## cubic Cs2ZrI6(111) slab, thickness t = 6.7 Å
PBEsol results
surface energy: 0.05 J/m2

## Na4AgCl5 [C2/m, no. 12], Se-for-Cl substitution (site 3 of 3), 1 out of 15
r2SCAN results
net spin moment of the cell: 0.999 μB
largest spin moment on one atom: 0.249 μB

## zinc-blende CdS(110) slab, thickness t = 8.2 Å
PBE+D3 results
calculated band gap: 1.86 eV
lab value: bulk CdS (sphalerite, F-43m): band gap 2.42 eV (298 K)

## AgAlSb4O12 [P2/m], Sn substituting for Sb (site 2 of 2), 12.5% Sn
PBEsol results
density of states within about 0.4 eV of the Fermi level: 0.126 states/eV per atom

## ordered Sc0.8In0.2N(010) slab [Immm, no. 71], thickness t = 4.5 Å
r2SCAN results
electron affinity: 2.50 eV

## La3YO6 [Pm, no. 6], neutral vacancy on the La sublattice (site 1 of 3), 30-atom supercell
PBE results
mean outward shift of the defect site's first shell of neighbours: 0.310 Å
largest shift of a host atom: 1.114 Å

## Si2CGe [P3m1, no. 156], B-for-C substitution (site 3 of 4), 1 out of 12
PBE results
substitution energy: -1.02 eV

## B4P3N [P-43m]
PBE results
birefringence (extraordinary less ordinary index): 0.000

## ordered W0.5Mo0.5 [Cmmm, no. 65]
PBE results
remark: doubtful: it includes the strain energy of another functional's geometry
formation energy: 0.01 eV/atom

## Na6ZnGa2 [C2/m, no. 12]
PBEsol results
formation energy: 0.01 eV/atom

## CuZnSSe(11-20) slab [P3m1, no. 156], thickness t = 5.7 Å
PBEsol results
work function: 5.66 eV

## ScTi3N4 [R-3m]
AM05 results
remark: doubtful: it includes the strain energy of another functional's geometry
formation energy: -2.15 eV/atom

## CdZnNb2O7 [C2, no. 5]
PET-OMat-S (machine-learned potential) results
elastic Debye temperature: 280.3 K

## Mo3S4Se2, neutral S-on-Se antisite defect (site 2 of 2) in a sheet, vs. pure elements, 27 atoms/cell
MACE-MPA-0 (machine-learned potential) results
formation energy: -0.29 eV

## Ga4N3P [P3m1], Mg substituting for Ga (site 2 of 4), 1 in 16
LDA results
remark: doubtful: it includes the strain energy of another functional's geometry
substitution energy: -1.31 eV

## ordered ZrSn0.5Ge0.5SiN4 [Pm, no. 6]
PBE results
volume: 14.1 Å³/atom

## ordered Mg2Ge0.5Si0.5O4 [P3m1, no. 156]
HSE06@PBE results
calculated widest gap near the Fermi level: 5.596 eV
calculated gap between filled and empty levels: 5.596 eV

## rock-salt BaTe [Fm-3m], (110) surface, 9.8 Å film
PBEsol results
ionization energy: 4.05 eV
lab value: BaTe (cubic, Fm-3m): ionisation energy 4.8 eV (298 K, photoelectric threshold)

## TaNbCN [P3m1]
SCAN results
density of states within about 0.4 eV of the Fermi level: 0.368 states/eV per atom

## In6SbP3As2 [P3m1, no. 156]
PBE results
volume: 29.1 Å³/atom

## Cd2SeTe [P4/nmm], (100) surface, 4.2 Å film
r2SCAN results
ionization energy: 4.96 eV

## CuPt-ordered GaP0.5As0.5, Sb-for-As substitution, 1 out of 7
PBEsol results
remark: doubtful
substitution energy: 0.73 eV

## GaSe [P63/mmc], (11-20) surface, 5.7 Å film
PBE results
work function: 5.03 eV
lab value: GaSe (P-6m2): work function 5.2 eV (ultraviolet photoemission in ultrahigh vacuum)

## NbTaC [P3m1], (11-20) surface, 4.7 Å film
LDA results
work function: 3.80 eV